Computed values

Formula & Space group & System & experiment & Functional & Remark & Result \\
\hline
Ag₂YPS₄ & #12 & - & - & PBEsol & - & crystallographic density Dx 5.237 g cm⁻³; average nearest-neighbor distance 2.558 angstrom; cell length a 12.01 angstrom; lattice parameter b 3.767 angstrom; c-axis length 6.654 angstrom; conventional unit-cell parameter β 102.2 deg \\
MnSi (manganese silicide) & #216 & - & MnSi (P213): density = 5.9 g/cm³ (288 K) & PBE & - & crystallographic density Dx 3.468 g cm⁻³; average nearest-neighbor distance 2.346 angstrom; cell length a 5.418 angstrom; minimum Mn–neighbor distance d_min 2.346 angstrom \\
TiGeC₂ & #186 & - & - & LDA & - & crystallographic density Dx 4.913 g cm⁻³; average nearest-neighbor distance 1.985 angstrom; cell length a 3.235 angstrom; c-axis length 10.78 angstrom; average of the 4 shortest interatomic distances from the Ge site 1.977 angstrom \\
V6CN2 & P312 & - & - & PBEsol & - & crystallographic density Dx 6.202 g cm⁻³; average nearest-neighbor distance 1.974 angstrom; cell length a 4.886 angstrom; c-axis length 4.477 angstrom; average of the 3 shortest interatomic distances from the V site 1.980 angstrom \\
GeTiO₄ & #65 & - & - & PBE & - & crystallographic density Dx 5.022 g cm⁻³; average nearest-neighbor distance 1.924 angstrom; cell length a 6.458 angstrom; lattice parameter b 6.488 angstrom; c-axis length 2.911 angstrom; average of the 6 shortest interatomic distances from the Ge site 1.920 angstrom \\
Ta₄FeS₈ & #216 & - & - & PBEsol & - & crystallographic density Dx 7.168 g cm⁻³; average nearest-neighbor distance 2.354 angstrom; cell length a 9.865 angstrom; average of the 6 shortest interatomic distances from the Ta site 2.498 angstrom \\
TiPtTe₄ & #10 & - & - & PBE+D3(BJ) & - & crystallographic density Dx 8.192 g cm⁻³; average nearest-neighbor distance 2.723 angstrom; cell length a 5.813 angstrom; lattice parameter b 3.915 angstrom; c-axis length 6.711 angstrom; conventional unit-cell parameter β 90.48 deg \\
TeMoO₆ & #25 & - & - & PBE & - & crystallographic density Dx 4.712 g cm⁻³; average nearest-neighbor distance 1.865 angstrom; cell length a 3.809 angstrom; lattice parameter b 7.606 angstrom; c-axis length 3.888 angstrom; average of the 5 shortest interatomic distances from the Te site 1.918 angstrom \\
HfVS₄ & #115 & - & - & PBEsol & - & crystallographic density Dx 5.530 g cm⁻³; average nearest-neighbor distance 2.456 angstrom; cell length a 4.196 angstrom; c-axis length 6.101 angstrom; average of the 4 shortest interatomic distances from the V site 2.415 angstrom \\
GaP (gallium(III) phosphide) & #194 & - & GaP (zinc blende, F-43m): density = 4.138 g/cm³ & rVV10 & - & crystallographic density Dx 3.290 g cm⁻³; average nearest-neighbor distance 2.271 angstrom; cell length a 3.934 angstrom; c-axis length 7.586 angstrom; average of the 3 shortest interatomic distances from the P site 2.271 angstrom \\
KSc2AgTe4 & P2/m & - & - & PBEsol & - & crystallographic density Dx 5.504 g cm⁻³; average nearest-neighbor distance 2.943 angstrom; cell length a 7.228 angstrom; lattice parameter b 4.143 angstrom; c-axis length 7.529 angstrom; conventional unit-cell parameter β 91.43 deg \\
Sn & Pm-3m & started as R-3m & Sn (β (white), I41/amd): density = 7.31 g/cm³ (293 K) & r²SCAN & - & crystallographic density Dx 6.888 g cm⁻³; average nearest-neighbor distance 3.059 angstrom; cell length a 3.059 angstrom; minimum Sn–neighbor distance d_min 3.059 angstrom \\
SbInNi2O6 & R3 & - & a = 5.217, c = 14.017 Å (trigonal corundum-related Ni3TeO6 type, 295 K, hexagonal setting, X-ray powder diffraction) & PBEsol & not the ground state & crystallographic density Dx 6.798 g cm⁻³; average nearest-neighbor distance 2.014 angstrom; cell length a 5.225 angstrom; c-axis length 13.95 angstrom; average of the 6 shortest interatomic distances from the Sb site 2.019 angstrom \\
V₂Si₃Ge & #38 & - & - & PBEsol & - & crystallographic density Dx 5.491 g cm⁻³; average nearest-neighbor distance 2.562 angstrom; cell length a 4.458 angstrom; lattice parameter b 4.460 angstrom; c-axis length 7.871 angstrom; average of the 10 shortest interatomic distances from the V site 2.589 angstrom \\
PbSiAs2 & R3m & - & - & rev-vdW-DF2 & - & crystallographic density Dx 5.454 g cm⁻³; average nearest-neighbor distance 2.475 angstrom; cell length a 3.916 angstrom; c-axis length 26.49 angstrom; average first-shell bond length around the As site 2.449 angstrom \\
CSi₂ & #119 & - & - & PBEsol & - & crystallographic density Dx 2.933 g cm⁻³; average nearest-neighbor distance 1.982 angstrom; cell length a 3.244 angstrom; c-axis length 14.67 angstrom; average of the 4 shortest interatomic distances from the C site 1.925 angstrom \\
MoC (molybdenum monocarbide) & #156 & - & MoC (phase not stated): density = 9.15 g/cm³ (calculated from X-ray cell) & LDA & - & crystallographic density Dx 7.833 g cm⁻³; average nearest-neighbor distance 2.027 angstrom; cell length a 3.505 angstrom; c-axis length 21.51 angstrom; average of the 4 shortest interatomic distances from the Mo site 2.045 angstrom \\
Al₂S₃ (aluminium sulphide) & #148 & - & Al2S3 (wurtzite, P63mc): density = 2.55 g/cm³ & LDA & - & crystallographic density Dx 2.924 g cm⁻³; average nearest-neighbor distance 2.361 angstrom; cell length a 5.935 angstrom; c-axis length 16.77 angstrom; average of the 6 shortest interatomic distances from the Al site 2.392 angstrom \\
MgSnP₂ & #156 & - & - & PBE & - & crystallographic density Dx 3.315 g cm⁻³; average nearest-neighbor distance 2.507 angstrom; cell length a 4.168 angstrom; c-axis length 6.826 angstrom; average of the 4 shortest interatomic distances from the P site 2.563 angstrom \\
Rb₂Ag₈Te₃Se₃ & #25 & - & - & PBEsol & - & crystallographic density Dx 6.829 g cm⁻³; average nearest-neighbor distance 2.796 angstrom; cell length a 4.337 angstrom; lattice parameter b 10.57 angstrom; c-axis length 8.769 angstrom; average of the 20 shortest interatomic distances from the Rb site 3.976 angstrom \\
KBiO₂ & #166 & - & - & PBE & - & crystallographic density Dx 6.455 g cm⁻³; average nearest-neighbor distance 2.546 angstrom; cell length a 3.627 angstrom; c-axis length 18.98 angstrom; average of the 6 shortest interatomic distances from the K site 2.812 angstrom \\
SnHfNb₂S₈ & #156 & - & - & PBE+D3(BJ) & - & crystallographic density Dx 5.062 g cm⁻³; average nearest-neighbor distance 2.513 angstrom; cell length a 3.488 angstrom; c-axis length 23.02 angstrom; average of the 6 shortest interatomic distances from the Hf site 2.517 angstrom \\
MnRhNiGe & F-43m & - & - & PBEsol & - & crystallographic density Dx 9.454 g cm⁻³; average nearest-neighbor distance 2.546 angstrom; cell length a 5.879 angstrom; average of the 8 shortest interatomic distances from the Ge site 2.546 angstrom \\
SrCaMg4Bi4 & P2/m & - & - & PBEsol & - & crystallographic density Dx 5.787 g cm⁻³; average nearest-neighbor distance 2.998 angstrom; cell length a 7.745 angstrom; lattice parameter b 4.768 angstrom; c-axis length 8.242 angstrom; conventional unit-cell parameter β 90.08 deg \\